Calculated properties

GFN1-xTB (tight binding) run on CGe3 [P3m1] (remark: without LO-TO splitting) finished: ω_max(Γ) = 581 cm⁻¹
PBE+D3(BJ) run on P [Cmce] (remark: without LO-TO splitting) finished: ω_max(Γ) = 462 cm⁻¹ [experimental value: highest zone-centre phonon = 467 cm⁻¹ (orthorhombic A17 black phosphorus, Raman)]